First-principles data

According to DFT-r2SCAN, Sn$_2$PbSiGe$_4$ in No. 6 has a DOS within ~0.4 eV of E$_F$ of 0.083 states/eV per atom.
At the revPBE level, 3C-carborundum(110) surface in No. 216 (H-passivated thin film, t = 4.6 Å) (remark: doubtful: it includes the strain energy of another functional's geometry) shows a surface energy referenced to the bulk and molecular H$_2$ of -0.104 J m⁻².
According to DFT-PBEsol, the (11-20) surface of Pd2AgSn2 in P3m1 (4.4 Å film) has a surface energy σ of 0.95 J m⁻².
At the MS2 level, MgZnSn$_2$O$_6$ in No. 146 (remark: doubtful: it includes the strain energy of another functional's geometry) shows a ΔH$_f$ of -1.87 eV/atom.
According to DFT (LDA), the (110) surface of AgInTe2 in I-42d (9.0 Å film) has an electron affinity (EA) of 4.25 eV.
Measurements on HfZn2 (Fd-3m) find a = 7.32 Å (experimental value quoted from Drašner and Blažina). At the DFT-r2SCAN level, cubic Laves phase HfZn$_2$ shows a lattice constant a of 7.283 Å.
According to DFT-r2SCAN, Cd3Hg3S2Se4 in P3m1 has a calculated energy gap between occupied and unoccupied states of 0.000 eV.
According to optB88-vdW, Sc$_4$Ti$_3$O$_{12}$ in No. 148 (remark: doubtful: it includes the strain energy of another functional's geometry) has a ΔH$_f$ of -3.60 eV/atom.